Calculated properties

- NiCo2Si6 in P-3m1, no. 164, (11-20) surface, 5.6 Å film: r2SCAN+rVV10 near-Fermi-level density of states (DOS, window half-width ≈ 0.2 eV) 0.490 states/eV per atom
- iron monoboride in I41/amd, no. 141: r2SCAN near-Fermi-level density of states (DOS, window half-width ≈ 0.2 eV) 0.562 states/eV per atom, electron spin polarization in an energy window around E_F -46.82 %, largest local magnetic moment (spin contribution) 1.658 μ_B [experiment: FeB (Pnma): ordered moment = 1.1 μB (for Fe, 4 K, magnetisation)]